Calculated properties

* beta-ditantalum nitride: r2SCAN, harmonic lowest Γ-point optical phonon frequency (r2SCAN, negative if imaginary) 114 1/cm, highest zone-centre mode frequency from r²SCAN, neglecting LO–TO splitting 618 1/cm, lowest cell-doubling phonon frequency (r2SCAN, negative if imaginary) 61 1/cm, softest unstable phonon frequency calculated with the r2SCAN functional (negative, or 0 if there is none) 0 1/cm, maximum phonon wavenumber at the r2SCAN level 631 1/cm, first moment of the normalized r2SCAN phonon density of states 296 1/cm
* hexagonal Bi₂Ge₂Te₅(0001) surface (P-3m1): r2SCAN+rVV10 ionization potential 5.20 eV
* rhombohedral GaSiTe (R-3m): r2SCAN+D4 bulk modulus 33 GPa
* Nb6Ni16Ge3As4 (R-3m): DFT-r2SCAN bulk modulus 218 GPa
* hexagonal MgSe (magnesium selenide) (P6₃/mmc): HSEsol, of the electrons alone, at long wavelengths refraction index 2.171, double refraction 0.168; vs lab value: MgSe (rock salt, Fm-3m): refractive index = 2.44 (at 589 nm)
* tetragonal CoCuBe₂(111) surface (P4/mmm): DFT-r2SCAN surface energy 2.41 J m⁻²
* monoclinic CsGaH₃ (C2/m): DFT-r2SCAN atomic volume 22.4 Å³ per atom
* NiCo2MnNb2O9 (P-3): r2SCAN+rVV10 largest atom-resolved magnetic moment 3.96 μ_B, μ_0M_s 0.00 T, FM stabilisation energy against the most favourable competing order -35 meV per magnetic atom
* orthorhombic SrSO₄ (strontium sulfate) (Cmcm): a hybrid's calculation of manganese's light (HSE06 ΔSCF on r2SCAN+U's structure, scaled to measurement) luminescence energy of divalent manganese 2.54 eV
* Be2TiN2 (P-3m1): DFT-r2SCAN formation enthalpy -1.23 eV/atom
* Cu2Cd5InS8 (P2): DFT-r2SCAN (remark: the magnetic order is undecided) net magnetic moment μ 0.00 μ_B/atom
* (H3O)UO2(HSeO3)(SeO4) (P21/c), (10-2) surface: r2SCAN+D4 surface energy 0.11 J m⁻²